Simulation summary

wolframite-type MgMoO4 (space group P2/c), Mn substituting for Mo, 1 in 4
functional: hybrid DFT (HSE06)
remark: doubtful
calculated widest gap near the Fermi level: 1.746 eV
experiment: undoped MgMoO4 (C2/m): band gap = 4.97 eV (single crystal, optical absorption edge)

Co2AgCu (space group R-3m), (11-20) surface, 7.7 Å film
functional: DFT (r2SCAN)
density of states within about 0.2 eV of the Fermi level: 0.575 states/eV per atom
spin polarisation near the Fermi level: -46.36 %
largest spin moment on one atom: 2.077 μB